Computed values

Compound  Space group  System  Functional  Remark  Result  observed
KBaZrNbO6  F-43m  -0.8% biaxial strain in the (001) plane  SCAN  -  theoretical direct gap Eg,dir 2.877 eV  -
AlN  Fm-3m  -  PET-MAD-S 1.6+D3(BJ) (machine-learned potential)  without LO-TO splitting  maximum zone-center phonon frequency (no LO-TO splitting) 466 1/cm  AlN (F-43m): highest zone-centre phonon 646 cm⁻¹ (film, infrared spectroscopic ellipsometry)